compound; functional; longitudinal sound velocity [km s⁻¹]; shear sound velocity [km s⁻¹]; Debye temperature θ_D [K]; experiment
bcc Nb; PBE+D3; 5.02; 1.85; 233; longitudinal speed of sound 4.92 km/s (polycrystal, 293 K), transverse speed of sound 2092 m/s (293 K), Debye temperature 275 K (compiled low-temperature limit)